AgLi3 (Fm-3m): theory against experiment

Lattice constant a
- expt.: 6.515 Å (X-ray powder diffraction)
- calculated, DFT (LDA): 6.233 Å
- calculated, DFT-PBE: 6.446 Å
- calculated, DFT-PBEsol: 6.371 Å